Computed values

magnesium nitride [P63/mmc], (10-10) surface plane, 9.0 Å film
functional: HSE12
ionization potential: 4.1 eV

Cr2B [I4/mcm]
functional: PET-OMat-S (machine-learned potential)
atomic volume: 9 Å³/atom
measured: volume 9.67 Å³/atom (diffraction)

Ni6ZnGa8 [R-3], neutral Ga self-interstitial, 30-atom cell
functional: r2SCAN
density of states within about 0.4 eV of the Fermi energy: 0.268 states/eV per atom

Au8Sn [I4/mmm]
functional: r2SCAN+SOC
remark: doubtful: it includes the strain energy of another functional's geometry
E_form: 0.0 eV per atom

La2Rh2Au [P4/mbm]
functional: N12
computed bandgap: 0.0 eV

Mg2Zr2Ti [I4/mmm]
functional: r2SCAN+D3(BJ)-ATM
atomic volume: 21 Å³/atom

Ti6GaSn2 [P31m], neutral Sn-on-Ti antisite (11-fold site), 27-atom cell, from the pure elements
functional: MACE-MPA-0 (machine-learned potential)
energy of formation: 1.0 eV

HgGeSe [P3m1], Zn substituting for Hg, 1 in 9
functional: r2SCAN
density of states within about 0.4 eV of the Fermi energy: 0.058 states/eV per atom

monoclinic gallium oxide, Rh-on-Ga substitution (6-fold site), 1 in 12
functional: HSE06
computed max. energy gap near EF: 3.173 eV
computed gap between the highest occupied and lowest unoccupied levels: 3.173 eV
measured: undoped Ga2O3 (C2/m): band gap 4.8 eV

Mg2AuGa2 [C2/m], Hg substituting for Au, 1 in 6
functional: r2SCAN+SOC
density of states within about 0.4 eV of the Fermi energy: 0.280 states/eV per atom

BaH2TeO2F4 [Pmn21], (100) surface plane, 16.4 Å film
functional: HISS
ionization potential: 8.4 eV

Mg3Hf2TiN6 [C2/m]
functional: r2SCAN
lattice constant a: 13.60 angstrom
b-axis length: 3.129 angstrom
unit-cell edge length c: 6.229 angstrom

Sc6Ga2N [Fm-3m], Ge substituting for Ga, 1 in 8
functional: HSE06
density of states within about 0.4 eV of the Fermi energy: 0.721 states/eV per atom

HfTiMoNi [P4mm], neutral Ti vacancy, 32-atom cell, from the pure elements
functional: PET-OMat-S (machine-learned potential)
energy of formation: 3.3 eV

CoNi2, (001) film, about 12 Å thick ({111} on the underlying cubic axes)
functional: r2SCAN
work function Φ: 5.0 eV

WMo3S3Se5 [Cm], neutral Mo vacancy (next to 4 S and 2 Se), 24-atom cell
functional: r2SCAN+D3(BJ)
average outward displacement of the defect's nearest neighbors: 0.026 angstrom
maximum host-atom displacement: 0.413 angstrom